Calculated properties

formula; space group; case; method; remark; V/N [Å³ per atom]; measured
NbPdSi; Pnma; -; hybrid DFT (HSE06); -; 14.9; -
Zr6CSb; R-3; -; AM05; -; 20.2; -
ordered Sr0.75Ca0.25O3; C2; -; DFT (PBEsol); -; 13.6; -
Cu2MgCl4; Aem2; -; DFT (PBEsol); -; 21.6; -
ordered Hf0.5Zr0.5Ga; C2; (100) biaxial strain, ε = -3%; DFT (r2SCAN); -; 18.0; -
MgGeSbAs; P1; -; MACE-MPA-0 (machine-learned potential); -; 28.8; -
KCN; Pmmn; -; vdW-DF3-opt1; -; 21.4; -
NaCl-type BaS; -; -; DFT (r2SCAN); -; 33.2; volume 32.58 Å³/atom (diffraction)
TaNbAsP; Cm; -; SevenNet-0 (machine-learned potential); -; 17.0; -
Cr3Al2B2; Cmmm; -; DFT (PBEsol); not the ground state; 10.4; -
ordered GaP0.25As0.75; Amm2; -; rSCAN; -; 22.1; -
HfTiIr4Zn2; I-4m2; -; DFT (PBEsol); -; 14.6; -
BaAu2SiS3Se; P1; -; MACE-MPA-0 (machine-learned potential); -; 27.1; -
Mo2Cr2C3; C2/m; -; DFT (r2SCAN); -; 10.6; -
Co4PtRh3; R3m; at 5 GPa; DFT (r2SCAN); -; 12.5; -
Cr3Sn; Pm-3n; -; r2SCAN+rVV10; -; 13.3; -
CdHgZn4Se6; P3m1; -; MACE-MPA-0+D3(BJ) (machine-learned potential); -; 24.9; -
Ta2Mo2CN3; P3m1; [0001] axis strained uniaxially by +0.5%; PET-MAD-S 1.6 (machine-learned potential); -; 10.6; -
SrSi2-type BaSi2; -; (001) biaxial strain, ε = -0.75%; DFT (PBEsol); -; 24.5; unstrained BaSi2 (P-3m1): volume 25.20 Å³/atom (diffraction)
Co2AgCu; P4mm; -; DFT (LDA); -; 11.8; -
Na2Nb2Se3S; P3m1; -; DFT (r2SCAN); -; 19.7; -
MoVPt2S8; P2; -; r2SCAN+rVV10; -; 18.8; -
YNaGe2S4; P2/m; -; PET-MAD-S 1.6 (machine-learned potential); -; 21.3; -
CaY2Au2AgIn3; Amm2; -; DFT (PBEsol); -; 22.4; -
NbMoRuCo; F-43m; [111] axis strained uniaxially by -2.4%; DFT (r2SCAN); doubtful; 14.6; -
TiHf2VO8; C222; -; DFT (PBEsol); -; 12.4; -
MgCuF6; C2/m; -; SevenNet-0 (machine-learned potential); doubtful: it relaxed to a cell whose proportions differ from the given one's by over 8%; 14.2; -
Ba2LaNbO6; C2/m; -; SevenNet-0+D3(BJ) (machine-learned potential); -; 16.4; volume 16.10 Å³/atom (diffraction)
Mn2Pd3Ni; C2/m; [010] axis strained uniaxially by -0.8%; DFT (PBEsol); -; 13.6; -
Co2PtGeSi2; P4/mmm; -; DFT (PBEsol); -; 12.3; -
Sc4Hf2TlIn; P4/mmm; -; hybrid DFT (HSE06); -; 23.1; -
CoAl2; Fddd; -; DFT (r2SCAN); -; 13.5; -